- C15 NbCo2: DFT (r2SCAN) average volume per atom 12 Å³/atom; vs experiment: volume = 12.95 Å³/atom (diffraction)
- hexagonal FeNiAs in P-62m, #189, spins up-up-down: optB86b-vdW magnetic moment per atom 0.1 μB/atom
- monoclinic C18H12N2O2 in C2, #5, at 6 GPa: rVV10 average volume per atom 8 Å³/atom
- tetragonal ordered TiTa0.5Nb0.5NiGa5 in I4/mmm, #139, on the lattice of Ti2TaNbNi2Al10: hybrid DFT (HSE06) density of states N(E) averaged over approximately EF ± 0.4 eV 0.504 states/eV per atom
- trigonal BaPtTeS6 in P312, #149: DFT (PBEsol) calculated energy gap 0.5 eV
- rock-salt yttrium nitride in Fm-3m, #225: hybrid DFT (HSE06) lattice parameter a 4.882 Å, ρ 5.876 g cm⁻³, mean nearest-neighbour (NN) spacing 2.441 Å, shortest Y–neighbor distance in the first coordination shell 2.441 Å, distance from yttrium to the furthest atom in its first coordination sphere 2.441 Å; vs experiment: a = 4.894 Å (diffraction), density = 5.87 g/cm³ (cubic)
- rhombohedral Ni2CuAl4 in R3m, #160: hybrid DFT (HSE06) calculated energy gap 0.0 eV
- In3AlP2As2 in P3m1: LAK average volume per atom 27 Å³/atom
- rhombohedral strontium indate in R-3m, #166: DFT-LDA (remark: doubtful: it includes the strain energy of another functional's geometry) heat of formation -2.2 eV per atom
- cubic TaCoPtAl in F-43m, #216: DFT (PBEsol) heat of formation -0.5 eV per atom
- cubic Ni2SiSe4 in Fd-3m, #227: DFT (r2SCAN) density of states N(E) averaged over approximately EF ± 0.4 eV 0.635 states/eV per atom, G_VRH 23.43 GPa, E_VRH 64.67 GPa, elastic constant C11 100.9 GPa, elastic constant C12 84.10 GPa, elastic constant C44 45.13 GPa
- orthorhombic SrMn2N3 in Cmcm, #63, -1.5% biaxial strain in the (010) plane: DFT (r2SCAN) average volume per atom 14 Å³/atom
- orthorhombic C2N2O3 in Pnma, #62: rVV10 average volume per atom 14 Å³/atom
- rhombohedral CdMn3Se2Te2 in R3m, #160, at 1 GPa: PBEsol+DMFT (remark: not the ground state) calculated energy gap 0.6 eV
- cubic LiPt2 in Fd-3m, #227: hybrid DFT (HSE06) average volume per atom 17 Å³/atom; vs experiment: volume = 18.29 Å³/atom (diffraction)
- tetragonal V7Zn in I4/mmm, #139: DFT (r2SCAN) ρ 6.570 g cm⁻³, mean nearest-neighbour (NN) spacing 2.543 Å, lattice parameter a 4.217 Å, unit cell dimension c 11.99 Å, average nearest-neighbor distance at the 8-coordinate Zn site 2.622 Å
- NaAg2TlSe2 in P-3m1: GAM heat of formation -0.3 eV per atom
- cubic Na2MnI6 in Fm-3m, #225: DFT (r2SCAN) calculated energy gap 0.0 eV
- orthorhombic sulfur in Pnnm, #58, +3% biaxial strain in the (001) plane: GW (G₀W₀@r²SCAN) calculated minimum direct energy gap 4.043 eV
- Ti3Cu4 in I4/mmm: DFT (PBEsol) lattice parameter a 3.097 Å, unit cell dimension c 19.59 Å, ρ 7.032 g cm⁻³, mean nearest-neighbour (NN) spacing 2.559 Å, shortest Ti–neighbor distance in the first coordination shell 2.587 Å, distance from titanium to the furthest atom in its first coordination sphere 3.100 Å; vs experiment: a = 3.126 Å (Ti3Cu4 type)
- C3H12GaN in R3m, at 8 GPa: BEEF-vdW average volume per atom 7 Å³/atom; vs experiment: C3H12GaN (R3m) at ambient pressure: volume = 9.78 Å³/atom (150 K, diffraction)
- trigonal Ti2SnHfS8 in P3m1, #156: hybrid DFT (HSE06) (remark: doubtful: it includes the strain energy of another functional's geometry) heat of formation -1.2 eV per atom
- orthorhombic La2CoN3 in Immm, #71: DFT-LDA density of states N(E) averaged over approximately EF ± 0.2 eV 0.722 states/eV per atom, spin polarization near EF -41.62 %, maximum spin magnetic moment on a single atom 1.141 μB
- monoclinic Ni2Co3RuSi4 in C2/m, #12: OFR2 (remark: doubtful: it includes the strain energy of another functional's geometry) heat of formation -0.4 eV per atom